| Compound | Space group | Case | experiment | Functional | Remark | Result |
|---|---|---|---|---|---|---|
| Pd3AgZn | C2/m | Au-for-Ag substitution (AuAg), 1 of 6 replaced | - | r²SCAN | - | lattice constant a 14.79 Å; b-axis lattice constant 2.881 Å; c lattice constant 7.272 Å; average bond length at the dopant site (12 nearest neighbors) 2.845 Å; ΔV_atom/V_atom 0.064 % |
| VPd3 | Pm-3m | Mo-for-vanadium substitution (Mo(V)), x_Mo = 25% | - | GGA-PBEsol | - | lattice constant a 3.852 Å; average bond length at the dopant site (12 nearest neighbors) 2.722 Å; ΔV_atom/V_atom 1.148 % |
| FrBrCl3 | P1 | - | - | r²SCAN | - | lattice constant a 5.596 Å; b-axis lattice constant 7.405 Å; c lattice constant 9.540 Å |
| BaSn2O3 | Pca2_1 | P-for-O substitution (PO) (site 2 of 3), 1 of 12 replaced | - | r²SCAN | - | lattice constant a 10.09 Å; b-axis lattice constant 8.601 Å; c lattice constant 5.921 Å; average bond length at the dopant site (2 nearest neighbors) 2.485 Å; ΔV_atom/V_atom 4.904 % |
| SnGe11 | R3 | N-for-Ge substitution (NGe) (site 2 of 7), 1 of 44 replaced | - | r²SCAN | - | lattice constant a 6.965 Å; c lattice constant 19.93 Å; average bond length at the dopant site (4 nearest neighbors) 2.143 Å; ΔV_atom/V_atom -2.148 % |
| chalcopyrite CdGeAs2 | I-42d | Cu-for-Ge substitution (CuGe), 1 of 8 replaced | - | r²SCAN | - | lattice constant a 5.945 Å; c lattice constant 11.33 Å; average bond length at the dopant site (4 nearest neighbors) 2.351 Å; ΔV_atom/V_atom -0.933 % |
| SrCuO2 | Cmcm | Re substituting for Cu, 1 in 8 | - | r²SCAN | - | lattice constant a 3.611 Å; b-axis lattice constant 16.31 Å; c lattice constant 3.983 Å; average bond length at the dopant site (4 nearest neighbors) 1.887 Å; ΔV_atom/V_atom 2.910 % |
| FeInGaO4 | Imma | - | - | r²SCAN | - | lattice constant a 5.991 Å; b-axis lattice constant 6.253 Å; c lattice constant 8.611 Å |
| rhombohedral InSe | - | Mn-for-In substitution (MnIn) (site 2 of 2), 1 of 14 replaced | - | r²SCAN+D3(BJ) | - | lattice constant a 4.038 Å; c lattice constant 24.91 Å; average bond length at the dopant site (4 nearest neighbors) 2.561 Å; ΔV_atom/V_atom -1.181 % |
| chalcopyrite CdSnP2 | - | Se-for-Cd substitution (SeCd), x_Se = 12.5% | - | GGA-PBEsol | - | lattice constant a 5.922 Å; c lattice constant 11.49 Å; average bond length at the dopant site (4 nearest neighbors) 2.675 Å; ΔV_atom/V_atom 0.479 % |
| Sc2Mn3Fe | P6_3/mmc | - | - | GGA-PBEsol | - | lattice constant a 4.754 Å; c lattice constant 8.132 Å |
| Hf2Ti3Rh | R-3m | - | - | GGA-PBEsol | - | lattice constant a 5.480 Å; c lattice constant 12.06 Å |
| KBS2 | R-3c | - | a = 15.52, c = 8.424 Å (diffraction) | HSE | - | lattice constant a 15.70 Å; c lattice constant 8.642 Å; mass density 1.848 g/cm^3; ⟨d_NN⟩ 2.152 Å; minimum distance between any two atoms 1.766 Å |
| 2Ha-TaSe2 | - | I-for-Se substitution (ISe), 1 of 16 replaced | - | r²SCAN+D3(BJ) | - | lattice constant a 3.463 Å; c lattice constant 13.11 Å; average bond length at the dopant site (3 nearest neighbors) 2.861 Å; ΔV_atom/V_atom 1.934 % |
| Pb2TiNbO6 | P4/mmm | - | - | r²SCAN | - | lattice constant a 4.003 Å; c lattice constant 7.993 Å |
| LaFe5Al7 | C2 | - | - | GGA-PBEsol | - | lattice constant a 9.990 Å; b-axis lattice constant 8.679 Å; c lattice constant 4.974 Å |
| phi-AgIn2 | I4/mcm | Hf substituting for Ag, 1 in 8 | - | r²SCAN | doubtful: the k-mesh, or the interpolation on it, may be too coarse | lattice constant a 6.925 Å; c lattice constant 5.685 Å |
| CaLa4Y | P4/mmm | - | - | r²SCAN | - | lattice constant a 3.775 Å; c lattice constant 15.80 Å; mass density 5.050 g/cm^3; ⟨d_NN⟩ 3.659 Å; minimum distance between any two atoms 3.627 Å |
| Y4FeZn3 | P4/mmm | Mg-for-Zn substitution (MgZn) (14-fold site), 1 of 12 replaced | - | r²SCAN | - | lattice constant a 3.561 Å; c lattice constant 14.25 Å; average bond length at the dopant site (14 nearest neighbors) 3.331 Å; ΔV_atom/V_atom 1.179 % |
| TlAsTe2 | R-3m | - | - | r²SCAN | - | lattice constant a 4.264 Å; c lattice constant 23.59 Å; mass density 7.170 g/cm^3; ⟨d_NN⟩ 3.045 Å; average distance between As and its 6 nearest neighbours 2.926 Å |
| TiNbAl2 | P4/mmm | Hf substituting for Nb, 1 in 8 | - | r²SCAN | - | lattice constant a 4.002 Å; c lattice constant 4.100 Å; average bond length at the dopant site (12 nearest neighbors) 2.877 Å; ΔV_atom/V_atom 0.825 % |
| Zr2I5Cl | Amm2 | Te substituting for I (site 2 of 3), 5% Te | - | r²SCAN+D3(BJ) | - | lattice constant a 6.522 Å; b-axis lattice constant 12.77 Å; c lattice constant 7.184 Å; average bond length at the dopant site (2 nearest neighbors) 2.783 Å; ΔV_atom/V_atom -0.742 % |
| Pb3Hf2TiO9 | P3m1 | vanadium-for-Hf substitution (site 1 of 2), 1 of 4 replaced | - | r²SCAN | - | lattice constant a 5.720 Å; c lattice constant 7.037 Å; average bond length at the dopant site (6 nearest neighbors) 2.010 Å; ΔV_atom/V_atom -1.603 % |
| Zr3AlC2 MAX phase | - | - | a = 3.333 Å (312 MAX phase) | r²SCAN | - | lattice constant a 3.335 Å; c lattice constant 19.93 Å |